First-principles data

Calculations on Zn<sub>4</sub>CaSr<sub>3</sub>O<sub>8</sub> (space group Pm, No. 6) with r2SCAN meta-GGA yield a cell volume per atom of 13 A^3/atom.

In the lab, AgSbS2 (C2/c) shows a volume of 23.17 Å³/atom (diffraction). With DFT (PBEsol), we obtain for AgSbS2 (space group P2/c) a cell volume per atom of 21 A^3/atom.

With PET-OMAD-S (machine-learned potential), we obtain for Pd<sub>3</sub>Te<sub>4</sub> (space group R-3m, No. 166) a cell volume per atom of 23 A^3/atom.

Measurements on HfN (Fm-3m) find a volume of 11.53 Å³/atom (diffraction). Calculations on HfN (space group P63/mmc) with r2SCAN meta-GGA yield a cell volume per atom of 12 A^3/atom.

With r2SCAN meta-GGA, we obtain for Ti<sub>2</sub>Ge (space group P4/nmm, No. 129) a cell volume per atom of 16 A^3/atom.

With HSE06 hybrid DFT, we obtain for Pd2Si5GeP4 (space group P1) a cell volume per atom of 17 A^3/atom.

In experiments on AgBF5 (P4/n), the volume is 12.86 Å³/atom (diffraction). With DFT (PBEsol), we obtain for AgBF5 (space group P4/n) a cell volume per atom of 13 A^3/atom.

Calculations on PbCdEu (space group P6<sub>3</sub>mc, No. 186) with PET-OMat-S (machine-learned potential) yield a cell volume per atom of 30 A^3/atom.

With MS0, we obtain for SrHF (space group P4/nmm, No. 129) a cell volume per atom of 17 A^3/atom.

With DFT (PBEsol), we obtain for Ba<sub>4</sub>S<sub>3</sub>O (space group P-43m, No. 215) a cell volume per atom of 37 A^3/atom.

With r2SCAN meta-GGA, we obtain for UCe<sub>3</sub>B<sub>3</sub>C<sub>5</sub> (space group Pmm2, No. 25) a cell volume per atom of 13 A^3/atom.

Calculations on Cu2PS4 (space group I-42m) with DFT (PBEsol) yield a cell volume per atom of 19 A^3/atom.

Experiment gives Ca3SiO (Pnma) a volume of 20.98 Å³/atom (diffraction). With DFT (PBEsol), we obtain for Ca<sub>3</sub>SiO (space group Imma, No. 74) a cell volume per atom of 20 A^3/atom.

With r2SCAN meta-GGA, we obtain for SrRh2As2 (space group I4/mmm) a cell volume per atom of 20 A^3/atom.

In the lab, AlSb (F-43m) shows a volume of 28.86 Å³/atom (diffraction). Calculations on AlSb (space group P4<sub>2</sub>/mnm, No. 136) with SevenNet-0 (machine-learned potential) yield a cell volume per atom of 32 A^3/atom.

With DFT (PBEsol), we obtain for MnNa<sub>2</sub>H<sub>6</sub> (space group Fm-3m, No. 225) a cell volume per atom of 11 A^3/atom.

Calculations on Al<sub>2</sub>GaSe<sub>3</sub> (space group C2/m, No. 12) with HSE06+D3 (remark: doubtful: the cell may not be fully relaxed) yield a cell volume per atom of 25 A^3/atom.

With DFT (PBEsol), we obtain for PbMgSSe (space group P2/m, No. 10) a cell volume per atom of 23 A^3/atom.

Calculations on GeSn<sub>2</sub>C<sub>3</sub> (space group P1, No. 1) with DFT (PBEsol) yield a cell volume per atom of 18 A^3/atom.

Calculations on HgAg<sub>2</sub>GeTeS<sub>3</sub> (space group P1, No. 1) with PET-OMAD-S (machine-learned potential) yield a cell volume per atom of 24 A^3/atom.

When Ba2NH (R-3m) is measured, the volume is 23.97 Å³/atom (293 K, diffraction). With r²SCAN-L, we obtain for Ba<sub>2</sub>NH (space group P-3m1, No. 164) a cell volume per atom of 23 A^3/atom.

In experiments on CdS (F-43m), the volume is 24.81 Å³/atom (diffraction). Calculations on B1 CdS with DFT (PBEsol) yield a cell volume per atom of 20 A^3/atom.

Calculations on AlTaSeS3 (space group C2/m) with rev-vdW-DF2 yield a cell volume per atom of 21 A^3/atom.

With DFT (PBEsol), we obtain for Ni<sub>2</sub>CoFe<sub>9</sub>Mn<sub>3</sub> (space group Cm, No. 8) (remark: doubtful) a cell volume per atom of 10 A^3/atom.

With r2SCAN meta-GGA, we obtain for In<sub>3</sub>Pt<sub>2</sub>La<sub>3</sub> (space group P-62m, No. 189) a cell volume per atom of 26 A^3/atom.

With PET-MAD-S 1.6+D3(BJ) (machine-learned potential), we obtain for InSbSe3 (space group Cmc21) a cell volume per atom of 26 A^3/atom.

Calculations on In3AlAs2Sb2 (space group P3m1) with DFT (PBEsol) yield a cell volume per atom of 30 A^3/atom.

Calculations on Co<sub>2</sub>ZrHf<sub>5</sub> (space group Cm, No. 8) with HSE12s yield a cell volume per atom of 20 A^3/atom.

With rVV10, we obtain for Y2GeCl2 (space group R-3m) a cell volume per atom of 27 A^3/atom.

Calculations on In<sub>4</sub>NiCoSc<sub>6</sub> (space group I4/mmm, No. 139) with r2SCAN meta-GGA yield a cell volume per atom of 20 A^3/atom.

With EAM (force field), we obtain for Fe2PtCo4Ni2 (space group C2/m) a cell volume per atom of 11 A^3/atom.

Calculations on Y<sub>3</sub>C (space group Immm, No. 71) with r2SCAN meta-GGA yield a cell volume per atom of 26 A^3/atom.